With r2SCAN, we obtain for Mn3Ru (space group Cmcm) a mass per unit volume of 7.96 g/cc, a decomposition energy (negative if stable) of 19 meV per atom, a cohesion energy of 4.13 eV per atom and a density of states at the Fermi level of 0.62 per eV per atom.
Calculations on the (011) surface plane of CaLaCoNbO6 (space group Pc) with r2SCAN (remark: may be polar) yield a surface energy σ of 1.2 J m-2.
Calculations on Hg2ZnO3 (space group Cmc21) with r2SCAN yield a net spin moment of 0.0 μB per atom.
With r2SCAN, we obtain for Ni3PtAl4 (space group P4/mmm) a majority-minus-minority spin polarisation of the current of 0.00 %, a smallest unscreened plasma frequency for any polarisation direction of 6.12 eV, a maximum directional plasma frequency ωp,max of 6.55 eV, a resistivity–MFP product of 8.7 10⁻¹⁶ Ω m², a resistivity × electron MFP, best axis of 8.1 10⁻¹⁶ Ω m² and a resistivity scaling figure of merit ρ0 × λ (worst axis) of 10.2 10⁻¹⁶ Ω m².
With r2SCAN+rVV10, we obtain for Y2PbTe (space group I41/amd) (remark: without scattering by electrons; metallic, and in good metals electrons carry most of the heat; the lattice part leaves out scattering by electrons, so may be too high) a BTE-calculated LTC along the a axis at room temperature using r2SCAN of 18.68 W m-1 K-1, a κL along b at room temperature (r2SCAN, phonon BTE) of 18.68 W m-1 K-1, a c-axis lattice thermal conductivity at room temperature from the Boltzmann transport equation with r2SCAN of 9.45 W m-1 K-1, a directionally averaged lattice thermal conductivity κl at room temperature for a monoisotopic composition (Peierls–Boltzmann equation, r2SCAN) of 15.93 W m-1 K-1 and a κL along the highest-κ direction at room temperature (r2SCAN, BTE) of 18.68 W m-1 K-1.
With r2SCAN, we obtain for the (210) surface of B20 PtAl (space group P213) a surface energy σ of 1.9 J m-2.
Calculations on cubic BaNbO3 with r2SCAN yield an electron–phonon coupling constant times mean square phonon energy (r2SCAN, including any spin–orbit correction) of 474 meV² and an ωln of 38.2 meV.
Calculations on Bi3SbTe6 (space group R-3m) with r2SCAN+rVV10 yield an average volume per atom of 35 Å3/atom.
Calculations on ordered Ga0.25Al0.75N (space group Pm) with r2SCAN yield a BTE-calculated LTC along the a axis at room temperature using r2SCAN of 123.17 W m-1 K-1, a κL along b at room temperature (r2SCAN, phonon BTE) of 174.52 W m-1 K-1, a c-axis lattice thermal conductivity at room temperature from the Boltzmann transport equation with r2SCAN of 130.69 W m-1 K-1, a phonon MFP at 50% of cumulative κL at room temperature from the Boltzmann transport equation with r2SCAN of 518.2 nm, a directionally averaged lattice thermal conductivity κl at room temperature for a monoisotopic composition (Peierls–Boltzmann equation, r2SCAN) of 148.36 W m-1 K-1 and a τ_4ph⁻¹/τ_tot⁻¹ for heat-carrying modes (r2SCAN-BTE, T = 300 K) of 1.9 %.
Calculations on ordered Mg0.875Cd0.0625Zn0.0625O (space group I4/mmm) with HSE06 yield a net spin moment of 0.0 μB per atom.
With HSE06, we obtain for NaAlPH (space group P63mc) a calculated energy band gap of 3.1 eV.
With r2SCAN+rVV10, we obtain for the (101) surface of Cu2InAlSe4 (space group I-4) a surface energy σ of 0.6 J m-2.
Calculations on zircon-type lutetium orthovanadate (temperature: 300, mass of: O, mass: 8.0) with Boltzmann equation in r2SCAN, with O's mass set to 8 yield a Tr(κph)/3 at room temperature from the phonon Boltzmann equation at the r2SCAN level, with one atomic species assigned a different mass of 9.23 W m-1 K-1, a lattice thermal conductivity along the most conductive direction at room temperature (BTE, r2SCAN, atomic mass of one element changed) of 10.83 W m-1 K-1, a lattice thermal conductivity along the least conductive direction at room temperature (BTE, r2SCAN, one element's atomic mass modified) of 8.43 W m-1 K-1, a κ_lat anisotropy ratio (max/min) at room temperature from the r2SCAN phonon BTE with mass substitution on a single element of 1.28, a mean phonon thermal conductivity of the isotopically pure crystal at room temperature from the Boltzmann transport equation in r2SCAN, with the mass of one element altered of 9.23 W m-1 K-1 and a mean relative phonon linewidth at room temperature (BTE, r2SCAN, one element's mass changed) of 2.17 %.
With r2SCAN, we obtain for Fe5Sn (space group P-3m1) a maximum on-site magnetic moment of 2.87 Bohr magnetons, a magnetisation μ0M of 1.93 T, an absolute DOS spin polarization at EF of 35 % and an energetic preference for ferromagnetism over the lowest-lying alternative ordering of 70 meV per magnetic atom.
Calculations on ordered CuGaTe1.5Se0.5 (space group C2) with HSEsol yield a calculated minimum direct band gap of 1.35 eV, a calculated SOC-corrected band gap of 1.15 eV, a mass per unit volume of 5.99 g/cc and a decomposition energy (negative if stable) of 12 meV per atom.
Calculations on TaSbO5 (space group C2/c) (temperature: 300) with Boltzmann equation in PET-MAD, on a structure that the potential relaxed and DFT didn't yield an off-diagonal share of the lattice thermal conductivity at room temperature in an MLIP-based BTE calculation of 14.00 %, a four-phonon scattering fraction for heat-carrying phonons at room temperature (BTE, MLIP) of 13.0 %, a cutoff MFP giving half of the total lattice thermal conductivity at room temperature by the BTE with a machine-learned force field of 17.3 nm, a lattice contribution to the a-axis thermal conductivity at room temperature (MLFF + BTE) of 9.54 W m-1 K-1, a κL along b at room temperature (BTE, MLIP) of 3.38 W m-1 K-1 and a c-axis phonon thermal conductivity κph at room temperature (Boltzmann transport equation, MLFF) of 2.09 W m-1 K-1.
Calculations on YCoSi2 (space group Cmcm) with r2SCAN yield a mass per unit volume of 5.26 g/cc, a decomposition energy (negative if stable) of -6 meV per atom, a cohesion energy of 5.29 eV per atom and a density of states at the Fermi level of 0.44 per eV per atom.
With Boltzmann equation in r2SCAN, we obtain for wurtzite-stannite Cu2CdGeS4 (space group Pmn21) a wave-like tunneling fraction of the lattice thermal conductivity at room temperature from the Boltzmann transport equation with r2SCAN of 2.72 %, a r2SCAN Boltzmann-transport lattice thermal conductivity anisotropy (highest/lowest direction) at room temperature of 1.27, a lowest principal lattice thermal conductivity at room temperature from the phonon Boltzmann equation with r2SCAN force constants of 3.88 W m-1 K-1, an average phonon linewidth-to-frequency ratio at room temperature from the Boltzmann transport equation with r2SCAN of 2.69 % and an isotropic average of the lattice thermal conductivity tensor at room temperature (Boltzmann transport, r2SCAN meta-GGA) of 4.52 W m-1 K-1.
With r2SCAN, we obtain for perovskite terbium scandate (remark: 4f moments left out) a net spin moment of 0.0 μB per atom.
With r2SCAN, we obtain for Pt3Au (space group R-3m) a root-mean-square Fermi speed ⟨v_F²⟩^(1/2) of 4.75 10⁵ m/s.
Calculations on GeCl (space group R-3m) with r2SCAN+D4 (remark: without LO-TO splitting) yield a highest Γ-point phonon frequency of 422 cm^-1.
With r2SCAN, we obtain for Pb2CdTeO6 (space group C2/c) a compression modulus of 113 GPa.
With r2SCAN, we obtain for CsNa2Be6(BO3)5 (space group C2) a calculated energy band gap of 5.0 eV.
With r2SCAN+rVV10, from the optical spectrum, we obtain for ordered Hf0.2Ti0.8Te2 (space group P-3m1) a Drude plasma energy ħω_p of 2.52 eV.
Calculations on Ti3Rh2In3 (space group P-62m) with r2SCAN with the coupling to phonons yield a r2SCAN electronic specific heat coefficient γ, including any spin-orbit correction of 9.45 mJ/(mol K²).
Calculations on the (100) surface plane of Sr2Ni (space group C2/m) with r2SCAN yield a surface energy σ of 0.3 J m-2.
With PBEsol, we obtain for Sn5SbTe4 (space group I4/mmm) a resistivity ρ at 300 K of 60 uOhm cm.
Calculations on TaGe (space group P213) with r2SCAN yield an average interband ε2 from 800 to 2500 nm of 28.9, a mean absorption cross section per unit volume of a small sphere in water at wavelengths from 700 to 1350 nm of 5.5 μm² per μm³ and a mean absorption cross section per unit volume of a small sphere in water at wavelengths from 400 to 700 nm of 12.5 μm² per μm³.
Calculations on MgZn2S3 (space group Imm2) (temperature: 300) with r2SCAN+rVV10 yield a κL along the highest-κ direction at room temperature (r2SCAN, BTE) of 19.64 W m-1 K-1, a directionally averaged lattice thermal conductivity κl at room temperature for a monoisotopic composition (Peierls–Boltzmann equation, r2SCAN) of 18.54 W m-1 K-1, a τ_4ph⁻¹/τ_tot⁻¹ for heat-carrying modes (r2SCAN-BTE, T = 300 K) of 10.3 %, a phonon MFP at 50% of cumulative κL at room temperature from the Boltzmann transport equation with r2SCAN of 248.8 nm, a BTE-calculated LTC along the a axis at room temperature using r2SCAN of 19.64 W m-1 K-1 and a κL along b at room temperature (r2SCAN, phonon BTE) of 16.74 W m-1 K-1.
With Boltzmann equation in PET-MAD, on a structure that the potential relaxed and DFT didn't, we obtain for AgGaSe2 (space group I-42d) (temperature: 300, grain: 20) a mean phonon thermal conductivity κph at room temperature from the Peierls-Boltzmann equation with a learned interatomic potential of 0.91 W m-1 K-1, a MLIP-BTE lattice thermal conductivity κL in the best-conducting direction at room temperature of 0.95 W m-1 K-1, a min. principal κL (300 K, BTE, MLIP) of 0.83 W m-1 K-1, a highest-to-lowest directional ratio of lattice thermal conductivity κl at room temperature obtained by solving the BTE with a machine learning potential (MLP) of 1.15, an average lattice thermal conductivity without isotope scattering at room temperature from the Boltzmann transport equation with a machine-learned interatomic potential of 0.92 W m-1 K-1 and a MLIP-BTE average phonon linewidth normalized by frequency at room temperature of 4.37 %. Experimentally, it has a thermal conductivity of 1.1 W/(m K) (295 K, earlier value).
Calculations on Sr3VO6 (space group Cmc21) with r2SCAN, for one domain at 0 K yield an unsigned longitudinal piezoelectric modulus d in the c direction of 1.3 pC/N.
Calculations on BaIn2As2 (space group P63/mmc) with r2SCAN+rVV10 yield a shear modulus of 30 GPa and an elastic modulus (E) of 76 GPa.